| Formula | Symmetry | Method | Remark | Highest phonon wavenumber at q = 0 (without LO–TO splitting) [cm^-1] | expt. |
|---|---|---|---|---|---|
| GeO | P212121 | r²SCANh | without LO-TO splitting | 675 | - |
| scheelite-type BaMoO4 | I41/a | r²SCAN+U | without LO-TO splitting | 908 | highest zone-centre phonon 892 cm⁻¹ (spontaneous Raman) |
| MnFe3Nb8O24 | P2 | r²SCAN+U | without LO-TO splitting | 871 | - |
| Ra2CoO3 | Immm | r²SCAN+rVV10 | without LO-TO splitting | 518 | - |
| chalcopyrite CuGaS2 | I-42d | HSEsol | without LO-TO splitting | 376 | highest zone-centre phonon 372 cm⁻¹ (chalcopyrite, Raman spectroscopy) |
| Li3Nb3TeO12 | P1 | r²SCAN | without LO-TO splitting | 911 | - |
| Gd2Zr2O7 | Fd-3m | r²SCAN | without LO-TO splitting | 769 | - |
| BaY2Si3O10 | P21/m | PBE0 | without LO-TO splitting | 1072 | - |